First-principles data

- MoTa₃Si₂ [Fmm2], (110) surface, slab thickness = 4.3 Å: HSE06 calculated bandgap 0.00 eV
- Sc₃AsTe [P2₁/m]: OFR2 calculated bandgap 0.00 eV
- VZnO₃ [Pnma], (100) surface, slab thickness = 5.1 Å: PBEsol+DMFT calculated bandgap 0.00 eV
- Ni₄PtFeMn₂ [P1̄]: HSE06 calculated bandgap 0.00 eV
- Ge₃O₄, slab model of the (010) surface, about 12 Å thick, with sulfur in place of the outermost oxygen: vdW-DF-C09 calculated bandgap 0.83 eV
- AgAuTa [P4/nmm], (110) surface, slab thickness = 8.1 Å: r2SCAN+SOC calculated bandgap 0.00 eV
- SiP [R3m], ultrathin sheet, number of layers: 1: r2SCAN calculated bandgap 1.73 eV; vs experiment: bulk SiP (Cmc21): band gap 1.71 eV
- NiSe [P6₃/m]: r2SCAN calculated bandgap 0.00 eV
- AcOBr [P4/nmm], (100) surface, slab thickness = 4.3 Å: HSE12 calculated bandgap 5.68 eV
- W₆Ta₅Ti [Immm], (001) surface, slab thickness = 20.3 Å: HSE06 calculated bandgap 0.00 eV
- CuAl₂, slab model of the (010) surface, film thickness ~8 Å, {110}-oriented with respect to the parent cubic axes, Co in place of the outermost Cu: HISS+SOC calculated bandgap 0.00 eV
- VHf₂Se₆ [R3̄]: HSE12s calculated bandgap 0.00 eV
- Cu₂Ag₂TeO₆ [C2/m]: HSE06 (remark: not the ground state) calculated bandgap 2.17 eV
- RuTi₃Zr₂N₆ [C2/m], (010) surface, slab thickness = 4.6 Å: HSE06 calculated bandgap 0.00 eV
- SnNi₂Pu₂ [P4/mbm], (100) surface, slab thickness = 10.5 Å: optPBE-vdW (remark: not the ground state) calculated bandgap 0.00 eV
- BiCaO₂Cl [P2₁/m]: LDA calculated bandgap 3.51 eV
- B4CO4, (110) film, about 12 Å thick (on the ordered crystal's own axes), with S for the outermost O: HISS calculated bandgap 3.91 eV
- AlGa₂YN₄ [Pmm2]: SCAN0 calculated bandgap 3.78 eV
- Ti2WRh, (110) film, about 9 Å thick: r2SCAN calculated bandgap 0.00 eV
- ordered Li₂Ba₀.₅Sr₀.₅O₂ [C2/m]: DD-PBE0 calculated bandgap 5.85 eV
- Mn₂CrSrF₈ [Cmmm], (010) surface, slab thickness = 11.1 Å: HSE06 (remark: not the ground state) calculated bandgap 3.12 eV
- Al₂Mo₂Ti [P4/mbm], (100) surface, slab thickness = 13.5 Å: HSE06 calculated bandgap 0.00 eV
- RhW [Pmma]: LDA calculated bandgap 0.00 eV; vs experiment: RhW (phase not stated): band gap 0 eV (a metal, no gap)
- CdTlBr₃ [Pnma]: N12 calculated bandgap 2.70 eV